crystal & symmetry & system & theory & calculated energy band gap [eV] & experiment \\
\hline
orthorhombic KAsHf$_2$O$_6$ & Amm2 & at 3 GPa & PBE0@PBE & 5.82 & - \\
monoclinic Sn$_3$VSe$_8$ & P2/m & - & DFT (LDA) & 0.00 & - \\
Li2RuO3 & Immm & - & DFT (PBEsol) & 0.00 & Li2RuO3 (monoclinic dimerized honeycomb (valence bond crystal), P21/m): band gap = 0.11 eV (single crystal, 300 K, infrared reflectance with Tauc-Lorentz fit) \\
Zr3Mo2C2N3 & R3m & at 5 GPa & hybrid DFT (HSE06) & 0.00 & - \\
trigonal In$_8$N$_3$As$_4$Sb & P3m1 & - & vdW-DF-C09 & 0.00 & - \\
tetragonal Bi$_8$PtZnRh$_2$ & I4/mmm & - & DFT (r2SCAN) & 0.00 & - \\
triclinic BiScS$_3$ & P-1 & - & B3PW91 & 2.63 & - \\
trigonal Ir$_2$PtSi$_2$ & P-3m1 & - & DFT (PBEsol) & 0.00 & - \\